- ZrSiS in P4/nmm, #129: DFT-PBE (remark: the same as without the splitting, since it is a metal in PBE) NAC-corrected ω_max at Γ 339 1/cm
- C in Fd-3m: DFT-PBE (remark: without LO-TO splitting) highest optical phonon frequency at Γ 1290 1/cm [observed: highest zone-centre phonon 1332 cm⁻¹ (diamond, single crystal, Raman)]
- Zr2SnC MAX phase: optB86b-vdW cell length a 3.365 Å, lattice constant c 14.578 Å [observed: a = 3.358, c = 14.57 Å (211 MAX phase)]
- rock-salt LiF: B3LYP cell length a 4.023 Å [observed: a = 4.02 Å (X-ray diffraction)]
- sillenite-type Bi12TiO20: HSE06+D3 E_f -1.37 eV atom⁻¹
- zircon-type CeVO4: HSEsol shear modulus of a randomly oriented polycrystal 40.7 GPa, effective isotropic Young modulus Y 110 GPa, Poisson's ratio (polycrystalline average) 0.354, stiffness matrix element C11 219 GPa, stiffness matrix element C12 39.9 GPa, stiffness matrix element C13 82.4 GPa
- B4C in Cm, #8: DFT (r2SCAN) static k value 7.8 [observed: B4C (rhombohedral, R-3m): static permittivity 10]
- herzenbergite (SnS): PBE+D3 (remark: of the electrons alone, at long wavelengths) n 4.10, birefringence magnitude 0.341 [observed: SnS (Pnma): refractive index 3.6 (single crystal, doped, infrared reflectivity)]
- K3NaSn3Se8 in P4/nbm, #125: r²SCAN+D4 calculated energy gap 1.89 eV [observed: K3NaSn3Se8 (tetragonal): band gap 2.2 eV]
- TlBiTe2 in R-3m, #166: DFT (LDA) cell length a 4.464 Å, lattice constant c 22.648 Å [observed: a = 4.526, c = 23.116 Å (CsCl2I type)]
- CsCuZrS3 in Cmcm, #63: DFT (r2SCAN) E_f -1.51 eV atom⁻¹
- AlB2-type HfB2 in P6/mmm, #191: r²SCAN+D3 V/N 9.8 A^3/atom [observed: volume 9.90 Å³/atom (diffraction)]
- Zn2P2S6 in C2/m, #12: hybrid DFT (HSE06) E_f -0.50 eV atom⁻¹
- α-Li2O, structure relaxed at the r²SCAN level: QSGW calculated energy gap 10.14 eV [observed: band gap 8.0 eV]
- ReSi in P213: DFT (r2SCAN) E_f -0.28 eV atom⁻¹ [observed: formation enthalpy -10.2 kcal/mol (cubic)]
- spinel ZnCr2S4: vdW-DF2 V/N 19.4 A^3/atom [observed: volume 17.78 Å³/atom (diffraction)]